We ran GGA-PBEsol on zirconium vanadium carbide (Zr2VC3) (#71) and found that its mean atomic volume is 11.4 Å³/atom.
When Ag5BrI4 (#139) is calculated with PBEsol+D3(BJ) (remark: doubtful), the effective mass of electrons is 0.27 m₀.
We ran optB88-vdW on strontium nickel silicide (SrNi2Si2) (#139) and found that its mean atomic volume is 16.9 Å³/atom.
When Hf2SnS3Se3 (#156) is calculated with HISS, the calculated lowest direct band-gap energy E_dir is 2.085 eV.
We ran MS0 on Ga8PAs3Sb4 (R3m) (remark: doubtful: it includes the strain energy of another functional's geometry) and found that its enthalpy of formation is -0.22 eV/atom.
When Hf3Nb5Ru4 (I4/mmm) is calculated with v2-sregTM, the electronic density of states near the Fermi level (within about 0.4 eV) is 0.772 states/eV per atom.
When cobalt platinum fluoride (CoPtF6) (#148) ((10-10) plane strained biaxially by -1.6%) is calculated with GGA-PBEsol (remark: without LO-TO splitting), the ω_max(Γ) is 555 cm^-1.
When CaIn4Bi2 intermetallic (#12) is calculated with HSEsol+SOC, the mean atomic volume is 27.5 Å³/atom.
We ran DFT-LDA on cesium aluminum fluoride (Cs2AlF5) (#123) (remark: without LO-TO splitting) and found that its ω_max(Γ) is 638 cm^-1.
When Ti4SnGeAs2Te4 (#121) (pressurized to 1.5 GPa) is calculated with HSE06+D3(BJ), the electronic density of states near the Fermi level (within about 0.4 eV) is 0.301 states/eV per atom.
When ZrAu2 (I4/mmm) (on the lattice of NbAu2) is calculated with HSE (remark: without LO-TO splitting), the ω_max(Γ) is 205 cm^-1.
We ran TM on titanium sulfide (TiS) (#187) and found that its mean atomic volume is 14.7 Å³/atom. In experiments on TiS (R-3m), the volume is 14.86 Å³/atom (diffraction).